Computed values

compound; symmetry; system; functional; remark; average volume per atom [Å³/atom]; experiment
chalcopyrite AgGaS₂; -; -; DFT-LDA; -; 21; volume 21.15 Å³/atom (diffraction)
orthorhombic Ag2 Br1 F1; Amm2; at 8 gigapascals; AM05; -; 17; -
monoclinic ordered GeS₀.₂₅Se₀.₂₅Te₀.₅; Pm; (001) in-plane biaxial strain of -0.8%; optB88-vdW; -; 27; -
M'-YTaO₄; -; -; r2SCAN meta-GGA; -; 12; volume 12.22 Å³/atom (diffraction)
CdI2-type PdTe₂; -; (0001) in-plane biaxial strain of -0.8%; GGA-PBEsol; -; 24; unstrained PdTe2 (P-3m1): volume 23.90 Å³/atom (113 K, diffraction)
cubic Ge1 Ni1; F4̄3m; -; PET-OMat-S (machine-learned potential); -; 19; Ge1 Ni1 (Pnma): volume 13.40 Å³/atom (diffraction)
orthorhombic Al1 B3 N3 Sb1; Imm2; -; rev-vdW-DF2; -; 13; -
trigonal Sn1 Te4 Ti1; P3m1; -; PBE+D3(BJ); -; 28; -
trigonal In3 N2 P1; P3m1; -; PET-OMat-S (machine-learned potential); -; 19; -
hexagonal La1 Ru6 Sn4 Y1; P6/mmm; -; GGA-PBE; -; 20; -
orthorhombic Cr2 In1 La2; Pbam; -; GGA-PBE; -; 25; -
rutile SnO₂; P4₂/mnm; (001) in-plane biaxial strain of +1.2%; LAK; -; 12; unstrained SnO2 (P42/mnm): volume 11.91 Å³/atom (diffraction)
anatase TiO₂; I4₁/amd; (110) in-plane biaxial strain of +0.5%; GFN1-xTB (tight binding); -; 10; unstrained TiO2 (I41/amd): volume 11.35 Å³/atom (298 K, diffraction)
orthorhombic Be1 Pt1 Se3; Cmcm; at 4 gigapascals; PET-OMat-S (machine-learned potential); -; 20; -
hexagonal Se1 Sn3 Zr5; P6₃/mcm; (0001) in-plane biaxial strain of +1.6%; PET-OMAD-S (machine-learned potential); -; 21; -
trigonal Fe1 Ni1 Pt1; P3m1; -; PET-OMat-S (machine-learned potential); -; 13; -
Al7As3Sb4; Cm; -; PET-OMAD-S (machine-learned potential); -; 26; -
SbTe3; R3m; -; PET-OMat-S (machine-learned potential); -; 32; -
tetragonal Pt3 W1; I4/mmm; -; SevenNet-l3i5 (machine-learned potential); -; 16; -
B1 NbC; -; -; rSCAN; -; 11; volume 11.16 Å³/atom (diffraction)
rhombohedral Co4 Rh1; R3̄m; uniaxial [0001] strain of +0.5%; PET-OMat-S (machine-learned potential); -; 12; -
monoclinic ordered In₀.₅Ga₀.₅As₀.₇₅Sb₀.₂₅; Cm; (001) in-plane biaxial strain of -3%; PET-OMAD-S (machine-learned potential); -; 26; -
monoclinic Hf2 O9 Pb3 Ti1; Pm; -; r2SCAN meta-GGA; doubtful; 14; -
hexagonal Cu6 Ir3 Pt1; P6̄m2; at 4 gigapascals; SevenNet-0 (machine-learned potential); -; 13; -